Computed values

We ran DFT (PBEsol) on PtSrSb$_2$ in Cmcm and found that its volume is 26 Å³ per atom.

We ran LAK on a neutral Ar interstitial in SrPt5 in P6/mmm (36-atom cell, Sr-rich) (remark: doubtful: it includes the strain energy of another functional's geometry) and found that its formation energy E$_f$ is 4.3 eV.

When Cd$_{\mathrm{Tl}}$ in TlKO$_2$ in R$\bar{3}$m (1 in 13) is calculated with DFT (PBEsol), the substitution energy is 0.7 eV.

When a (11$\bar{2}$0)-oriented GaInTe surface in P3m1 (6.2 Å film) is calculated with DFT (PBEsol), the work function Φ is 3.8 eV.

We ran PBEsol+DMFT on L12 Ni3Fe in Pm-3m and found that its largest long-lived d-shell local moment in the paramagnetic state is 2.527 μB and its instantaneous d-shell moment (maximum over sites) is 2.750 μB.

When neutral Va$_{\mathrm{Al}}$ (site 1 of 2) in Al$_3$In$_3$Y$_2$N$_8$ in P$\bar{4}$ (32-atom cell, from the pure elements) is calculated with MACE-MPA-0 (machine-learned potential), the formation energy E$_f$ is 7.6 eV.

When As$_{\mathrm{Sn}}$ in SnNiY in P31m (1 in 9) is calculated with hybrid DFT (HSE06), the substitution energy is -0.4 eV.

We ran MACE-MPA-0 (machine-learned potential) on Ni2In2Bi in P3m1 (remark: without LO-TO splitting) and found that its maximum zone-center phonon frequency (no LO-TO splitting) is 172 1/cm.

We ran HSE12 on L12 GaFe$_3$ and found that its DOS within ~0.4 eV of E$_F$ is 0.522 states/eV per atom, its degree of spin polarisation around E$_F$ is -52.98 % and its largest single-site spin moment (m$_{max}$) is 3.144 μB. In experiments on GaFe3 (Fm-3m), the ordered moment is 2.18 μB (for Fe, 298 K, site D).

When the (100) surface of YCuAs2 in I4/mmm (9.6 Å film) is calculated with hybrid DFT (HSE06), the DOS within ~0.2 eV of E$_F$ is 0.204 states/eV per atom.

We ran hybrid DFT (HSE06) on a (100)-oriented MoTi$_4$ surface in I4/m (3.6 Å film) and found that its work function Φ is 3.6 eV.

When neutral Va$_{\mathrm{W}}$ in Mo$_5$WN$_6$ in R32 (48-atom cell) is calculated with DFT (r2SCAN), the average outward relaxation of the first-neighbor shell around the defect is 0.079 angstrom and the maximum change in position of a host atom is 0.132 angstrom.

We ran hybrid DFT (HSE06) on Cu$_2$MgSiS$_2$Se$_2$ in C2 and found that its calculated width of the largest electronic gap close to E$_F$ is 2.515 eV and its calculated gap between the highest occupied and lowest unoccupied levels is 2.515 eV.

When Cl substituting for Se in a sheet of TeSe2 (1 in 24) is calculated with hybrid DFT (HSE06) (remark: doubtful), the E$_{vac}$ − E$_{CBM}$ is 4.7 eV.

We ran DFT-LDA on Cu$_2$Au$_2$Ni$_3$CoN$_2$ in Fmmm and found that its DOS within ~0.4 eV of E$_F$ is 0.739 states/eV per atom, its degree of spin polarisation around E$_F$ is -26.06 % and its largest single-site spin moment (m$_{max}$) is 0.994 μB.

We ran hybrid DFT (HSE06) on Lu$_{\mathrm{Mo}}$ in AlB2-type MoB$_2$ (25% Lu) and found that its DOS within ~0.4 eV of E$_F$ is 0.296 states/eV per atom.

When a (001)-oriented Ni$_5$Pd$_2$Co surface in Immm (22.5 Å film) is calculated with BEEF-vdW, the work function Φ is 4.9 eV.

When Hf$_{\mathrm{Y}}$ (site 1 of 2) in In$_5$Y$_4$La in P4/mmm (1 in 16) is calculated with r2SCAN+SOC, the DOS within ~0.4 eV of E$_F$ is 0.585 states/eV per atom.

We ran DFT (PBEsol) on MoV$_2$B$_4$ in Immm and found that its lowest ω$_{opt}$(Γ) (< 0 if imaginary) is 221.2 1/cm.

We ran DFT (PBEsol) on FeSc$_2$C$_2$ in C2/m and found that its lowest ω$_{opt}$(Γ) (< 0 if imaginary) is 147.7 1/cm.

We ran DFT (PBEsol) on a (010)-oriented VNaCs$_2$O$_4$ surface in P2$_1$/m (6.1 Å film) and found that its E$_{vac}$ − E$_{CBM}$ is 1.1 eV.

We ran SOGGA on Lu4CO3 in Pm-3m and found that its DOS within ~0.4 eV of E$_F$ is 0.264 states/eV per atom.

When PtCo$_3$ in I4/mmm is calculated with MACE-MPA-0 (machine-learned potential), the lowest ω$_{opt}$(Γ) (< 0 if imaginary) is 94.29 1/cm.

We ran hybrid DFT (HSE06) on a (001)-oriented BiLuO$_4$ surface in P2/c (5.4 Å film) and found that its calculated smallest direct gap is 2.873 eV.

We ran r2SCAN+rVV10 on Se substituting for P (site 1 of 3) in Y2Co12P7 in P-6 (1 in 14) (remark: doubtful: it includes the strain energy of another functional's geometry) and found that its substitution energy is 1.7 eV.

We ran DFT (PBEsol) on GdNiAl in P-62m and found that its a-axis lattice constant is 6.927 angstrom, its c-axis lattice parameter is 3.856 angstrom, its mass per unit volume is 7.554 g/cm^3, its average nearest-neighbor distance is 2.669 angstrom and its shortest nearest-neighbor distance is 2.521 angstrom. As measured, GdNiAl (P-62m) has a = 7.013, c = 3.914 Å (polycrystal, powder X-ray diffraction).

We ran SevenNet-0 (machine-learned potential) on ZnSc$_6$Sb$_2$ in P$\bar{6}$2m and found that its Voigt–Reuss–Hill shear modulus is 13.59 GPa, its Young's modulus (Voigt–Reuss–Hill average) is 38.07 GPa, its C$_{11}$ is 83.47 GPa, its C$_{12}$ is 55.84 GPa, its C$_{13}$ is 55.88 GPa and its C$_{33}$ is 75.19 GPa.

When neutral Va$_{\mathrm{Se}}$ (site 2 of 3) in Zn$_7$MgS$_5$Se$_3$ in P3m1 (48-atom cell) is calculated with DSH, the calculated width of the largest electronic gap close to E$_F$ is 2.889 eV and the calculated gap between the highest occupied and lowest unoccupied levels is 2.889 eV.

We ran DFT-LDA on a (11$\bar{2}$0)-oriented SnInSb surface in P3m1 (6.4 Å film) and found that its DOS within ~0.2 eV of E$_F$ is 0.290 states/eV per atom.

When Er$_{\mathrm{V}}$ in scheelite-type VLuO$_4$ in I4$_1$/a (1 in 4) is calculated with DFT (PBEsol), the total spin moment m$_s$ of the cell is 5 μB and the largest single-site spin moment (m$_{max}$) is 3.092 μB.

When neutral Va$_{\mathrm{Nb}}$ in NiCoRuNb in Pmmm (32-atom cell, from the pure elements) is calculated with SevenNet-l3i5 (machine-learned potential), the formation energy E$_f$ is 2.3 eV.

We ran hybrid DFT (HSE06) on a (100)-oriented Cu$_5$Pd surface in Cmmm (3.7 Å film) and found that its calculated electronic band gap is 0.0 eV.